Q: What does DFT (LDA) give for Li6NBr3 (space group C2/m)?
A: The theoretical band gap is 2.47 eV.

Q: What does DFT-PBE give for a sheet of Ga2TeSe (-1% uniaxial strain along a shortest lattice vector)?
A: The theoretical band gap is 1.15 eV.

Task: estimate the DFT (LDA) result for anatase-type SnO2.
Answer: theoretical band gap 1.64 eV
Measurements on SnO2 (rutile, P42/mnm) find a band gap of 3.8 eV (powder, UV-vis-NIR diffuse reflectance).

Q: What does B3LYP give for ordered Mg0.5Hg0.5Cl2 (space group P-4m2, #115)?
A: The theoretical band gap is 3.97 eV.

Task: estimate the DFT-PBEsol result for Ta2O5 (space group Pbam, #55).
Answer: theoretical band gap 2.94 eV
When Ta2O5 (phase not stated) is measured, the band gap is 3.9 eV.

Task: estimate the GLLB-SC result for Sb2Se3 (space group Pnma, #62) (+1.5% uniaxial strain along [010]).
Answer: theoretical band gap 1.47 eV
As measured, unstrained Sb2Se3 (Pnma) has a band gap of 1.2 eV (300 K).

Task: estimate the WC result for CdHg2Se3 (space group Imm2, #44).
Answer: theoretical band gap 0.00 eV

Q: What does RPBE give for FeCoSi4 (space group R-3m, #166) (at 5 GPa)?
A: The theoretical band gap is 0.00 eV.

Q: What does AM05 give for IrSb3 (space group Im-3)?
A: The theoretical band gap is 0.18 eV.

Q: What does DFT-PBEsol give for Zr4CN3 (space group Cmmm) (+1.5% biaxial strain in the (001) plane, other dimensions held)?
A: The theoretical band gap is 0.00 eV.

Task: estimate the HSE06@PBE result for ordered Mg0.5Zn0.5SiO3 (space group R3, #146).
Answer: theoretical band gap 6.63 eV

Q: What does DFT (LDA) give for TiSi2C3 (space group P3m1) (-2.25% biaxial strain in the (0001) plane, other dimensions held)?
A: The theoretical band gap is 1.01 eV.

Task: estimate the DFT-PBE result for Hf2Zr4Ni3Pt3Ge6 (space group P-4m2, #115) (+0.75% shear strain between [100] and [001]).
Answer: theoretical band gap 0.47 eV

Q: What does DFT-HSE06 give for YAlN2 (space group R-3m) (on the lattice of ScAlN2)?
A: The theoretical band gap is 1.25 eV.

Q: What does DFT (LDA) give for GeBiIn3Te7 (space group P3m1, #156)?
A: The theoretical band gap is 0.00 eV.

Task: estimate the DFT-HSE06 result for Cs3TiF7 (space group P4/mbm, #127).
Answer: theoretical band gap 4.88 eV

Task: estimate the PBE0@PBE result for Al2O3 (space group R-3, #148).
Answer: theoretical band gap 8.19 eV
When Al2O3 (α (corundum), R-3c) is measured, the band gap is 9.0 eV (approximate value).

Q: What does DFT-r2SCAN give for ordered ScTa0.5Nb0.5O4 (space group I-4, #82) (-3% biaxial strain in the (001) plane)?
A: The theoretical band gap is 3.96 eV.

Q: What does HSE06@PBE give for AsF5 (space group I4/m, #87) (-0.5% biaxial strain in the (001) plane)?
A: The theoretical band gap is 5.77 eV.

Task: estimate the DFT-HSE06 result for β-quartz GeO2.
Answer: theoretical band gap 5.25 eV
When GeO2 (rutile, P42/mnm) is measured, the band gap is 4.68 eV (10 K, optical absorption).

Q: What does DFT-HSE06 give for LiCuS (space group P63/mmc, #194) (+3% biaxial strain in the (0001) plane)?
A: The theoretical band gap is 1.57 eV.
When LiCuS (phase not stated) is measured, the optical gap is 2.0 eV (indirect transition assumed, sputtered film, optical transmission and reflection).

Q: What does HSE06@PBE give for Sr2PdO3 (space group Immm, #71) (+1.2% biaxial strain in the (001) plane)?
A: The theoretical band gap is 1.91 eV.

Q: What does DFT-r2SCAN give for Ta3WC2 (space group P3m1, #156)?
A: The theoretical band gap is 0.00 eV.

Q: What does PBE+D4 give for Cu6NBr3 (space group Fm-3m, #225)?
A: The theoretical band gap is 0.30 eV.

Q: What does DFT-PBE give for ordered Sn0.5Ge0.5O (space group R-3m, #166)?
A: The theoretical band gap is 0.00 eV.

Task: estimate the r²SCAN+SOC result for CdPbSe2 (space group P3m1, #156) (on the lattice of CdHgSe2).
Answer: theoretical band gap 0.24 eV

Task: estimate the DFT-PBEsol result for D022 NbPd3 (on the lattice of NbAl3).
Answer: theoretical band gap 0.00 eV

Q: What does optB88-vdW give for ReSSe (space group R3m) (on the lattice of WSSe)?
A: The theoretical band gap is 0.00 eV.
Experimentally, unstrained ReSSe (alloy, P-1) has an optical gap of 1.39 eV (exciton peak in optical absorption).

Task: estimate the LAK result for PtPdGeSi (space group Pmc21, #26).
Answer: theoretical band gap 0.00 eV

Q: What does DFT-HSE06 give for Sn4ZnSe5 (space group I4/mmm, #139)?
A: The theoretical band gap is 0.40 eV.

Task: estimate the DFT-PBE result for Ba2BiSbO6 (space group Fm-3m).
Answer: theoretical band gap 1.63 eV

Task: estimate the HSEsol result for NbMoS2Se2 (space group Pm).
Answer: theoretical band gap 0.00 eV